Task: estimate the r2SCAN result for C40 NbSi₂ [P6₂22, no. 180].
Answer: density of states within about 0.2 eV of the Fermi level 0.327 states/eV per atom

Task: estimate the WC result for SrPd₂As₂ [P4/nmm, no. 129].
Answer: density of states within about 0.2 eV of the Fermi level 0.527 states/eV per atom

Task: estimate the PBE result for fcc Ag (remark: doubtful).
Answer: density of states within about 0.2 eV of the Fermi level 0.276 states/eV per atom

Q: What does r2SCAN give for a (010)-oriented Ru₃NiPt₂Al₆ surface [Cmmm, no. 65] (12.8 Å thick layer) (remark: doubtful)?
A: The density of states within about 0.2 eV of the Fermi level is 0.326 states/eV per atom.

Q: What does WC give for a (100)-oriented TiVGeSi₃ surface [C2, no. 5] (6.3 Å thick layer)?
A: The density of states within about 0.2 eV of the Fermi level is 0.704 states/eV per atom.

Task: estimate the PBE result for ScVGe4 [F222].
Answer: density of states within about 0.2 eV of the Fermi level 0.448 states/eV per atom

Q: What does PBEsol give for a (001) thin film of NiO (thickness ~10 Å, Cu replacing the outermost Ni atoms)?
A: The density of states within about 0.2 eV of the Fermi level is 0.646 states/eV per atom and the spin polarisation near the Fermi level is -4.80 %.

Q: What does r2SCAN give for rock-salt NbC [Fm-3m, no. 225]?
A: The density of states within about 0.2 eV of the Fermi level is 0.355 states/eV per atom and the mean Fermi velocity is 8.361 10⁵ m/s.

Q: What does PBE+D2 give for a (0001)-oriented FeCo₂ surface [P-3m1, no. 164] (18.2 Å thick layer)?
A: The density of states within about 0.2 eV of the Fermi level is 1.146 states/eV per atom, the spin polarisation near the Fermi level is -65.22 % and the largest spin moment on one atom is 2.438 μB.

Task: estimate the PBE result for a (001)-oriented Ru₂Ni₂Cu surface [C2/m, no. 12] (10.8 Å thick layer).
Answer: density of states within about 0.2 eV of the Fermi level 1.484 states/eV per atom

Task: estimate the PBE result for a (100)-oriented rutile VO₂ surface (6.8 Å thick layer).
Answer: density of states within about 0.2 eV of the Fermi level 0.847 states/eV per atom

Task: estimate the AM05 result for a (100)-oriented PtNiGeSi surface [P2₁, no. 4] (9.7 Å thick layer).
Answer: density of states within about 0.2 eV of the Fermi level 0.461 states/eV per atom

Q: What does PBE give for a (010)-oriented FeCoB surface [Ima2, no. 46] (7.5 Å thick layer)?
A: The density of states within about 0.2 eV of the Fermi level is 0.818 states/eV per atom, the spin polarisation near the Fermi level is -44.64 % and the largest spin moment on one atom is 2.784 μB.

Q: What does PBE+rVV10L give for a 2D form of ordered W₀.₇₅Mo₀.₂₅S₀.₂₅Te₁.₇₅ [Pm, no. 6] (2-layer stack)?
A: The density of states within about 0.2 eV of the Fermi level is 0.277 states/eV per atom.

Task: estimate the PBEsol result for a (010)-oriented PtNiSi₂ surface [Pmc2₁, no. 26] (17.4 Å thick layer).
Answer: density of states within about 0.2 eV of the Fermi level 0.426 states/eV per atom

Q: What does PBEsol give for a (010)-oriented LuZr surface [Cm, no. 8] (6.6 Å thick layer)?
A: The density of states within about 0.2 eV of the Fermi level is 1.293 states/eV per atom.

Task: estimate the PBEsol result for a (001)-oriented Mg₄Ni₃ surface [C2/m, no. 12] (16.0 Å thick layer).
Answer: density of states within about 0.2 eV of the Fermi level 0.620 states/eV per atom

Q: What does PBE give for a (110) thin film of CoHf (around 9 Å in thickness)?
A: The density of states within about 0.2 eV of the Fermi level is 0.669 states/eV per atom.

Task: estimate the r2SCAN result for Ti₂CoCu [P2₁/m, no. 11].
Answer: density of states within about 0.2 eV of the Fermi level 0.959 states/eV per atom

Task: estimate the PBEsol result for CsCl-type FeRh.
Answer: density of states within about 0.2 eV of the Fermi level 1.028 states/eV per atom, mean Fermi velocity 2.960 10⁵ m/s, spin polarisation near the Fermi level -79.49 % and largest spin moment on one atom 3.167 μB
In the lab, it shows an ordered moment of 3 μB (CsCl structure, for Fe, neutron scattering).

Task: estimate the PBE result for a (010) thin film of TiMo (parent-cubic {110} orientation, thickness of about 12 Å, with replacement of the outermost titanium by tantalum).
Answer: density of states within about 0.2 eV of the Fermi level 1.126 states/eV per atom

Q: What does LDA give for a (0001)-oriented TiW₂ surface [P-3m1, no. 164] (8.2 Å thick layer)?
A: The density of states within about 0.2 eV of the Fermi level is 0.921 states/eV per atom.

Q: What does r2SCAN give for a (100)-oriented Ni₂MnGa surface [I4/mmm, no. 139] (3.7 Å thick layer)?
A: The density of states within about 0.2 eV of the Fermi level is 0.562 states/eV per atom, the spin polarisation near the Fermi level is -4.49 % and the largest spin moment on one atom is 4.119 μB.

Task: estimate the PBEsol result for a (110) thin film of Co (around 9 Å in thickness).
Answer: density of states within about 0.2 eV of the Fermi level 1.134 states/eV per atom, spin polarisation near the Fermi level -71.19 % and largest spin moment on one atom 1.823 μB